| crystal | space group | system | measured | method | remark | result |
|---|---|---|---|---|---|---|
| CaCu2Sn2 | C2/m | - | - | MACE-MPA-0 (machine-learned potential) | without LO-TO splitting | maximum zone-center phonon frequency (no LO-TO splitting) 195 cm-1 |
| monoclinic ScYNa₂SeS₃ | Pm, No. 6 | - | - | DFT (r2SCAN) | - | mean atomic volume 22.1 A^3/atom |
| Al5P4As | I-4m2 | -3.6% uniaxial strain along [100], other dimensions held | - | DFT-PBEsol | - | total energy per atom referenced to zero strain 13.69 meV per atom; uniaxial stress σ (positive in tension) -5.885 GPa |
| rhombohedral InLuSe₂ | R3m, No. 160 | - | - | DFT (r2SCAN) | - | conduction-band effective mass 0.41 m_0 |
| rhombohedral Bi₂PdBaO₆ | R3, No. 146 | - | - | r2SCAN+D3(BJ)-ATM | - | lowest Γ-point phonon frequency excluding acoustic modes (imaginary reported as negative) 93.36 cm-1; average high-frequency dielectric constant 7.138; static refractive index n(0) averaged over directions 2.672 |
| GeP | P-3m1 | on the lattice of SiP | unstrained GeP (C2/m): band gap 0.9 eV | HSE12 | doubtful: the gap is so narrow that the bands may be crossed or inverted | calculated lowest direct band-gap energy E_dir 2.214 eV |
| tetragonal LaTeO | I4/mmm, No. 139 | - | - | DFT-PBEsol | - | mean atomic volume 24.6 A^3/atom |
| cubic Al₂Pd | Fm3̄m, No. 225 | - | - | hybrid DFT (HSE06) | - | mean atomic volume 17.2 A^3/atom |
| orthorhombic Sn₂In | Pnnm, No. 58 | - | - | DFT (LDA) | - | DOS within ~0.2 eV of E_F 0.595 states/eV per atom |
| orthorhombic copper germanium selenide | - | +1% biaxial (001) strain at constant perpendicular cell length | - | PET-MAD-S 1.6 (machine-learned potential) | - | lowest Γ-point phonon frequency excluding acoustic modes (imaginary reported as negative) 56.69 cm-1 |
| L10 PtV | - | uniaxial ε_[001] = +2%, ε_⊥ = 0 | - | PBEsol+D3(BJ)-ATM | - | DOS within ~0.2 eV of E_F 0.679 states/eV per atom; Fermi velocity averaged over the Fermi surface 4.737 10⁵ m/s; total energy per atom referenced to zero strain 7.589 meV per atom; uniaxial stress σ (positive in tension) 9.264 GPa |
| tetragonal HgCs₂SiSe₄ | I4̄2m, No. 121 | - | - | PET-OMat-S (machine-learned potential) | - | lowest Γ-point phonon frequency excluding acoustic modes (imaginary reported as negative) 23.39 cm-1 |
| rhombohedral Al₂Ga₃PAs₄ | R3m, No. 160 | - | - | hybrid DFT (HSE06) | - | lowest Γ-point phonon frequency excluding acoustic modes (imaginary reported as negative) 49.27 cm-1 |
| orthorhombic WNb₂Ta₃ | Cmmm, No. 65 | - | - | hybrid DFT (HSE06) | - | lowest Γ-point phonon frequency excluding acoustic modes (imaginary reported as negative) 102.8 cm-1 |
| CdI2-type hafnium disulfide | - | biaxially strained by +1.5% in the (0001) plane | - | DFT (LDA) | - | mean atomic volume 21.4 A^3/atom |
| hexagonal Mo₂Si₂C | P6₃/mmc, No. 194 | - | - | PET-OMAD-S (machine-learned potential) | without LO-TO splitting | maximum zone-center phonon frequency (no LO-TO splitting) 635 cm-1 |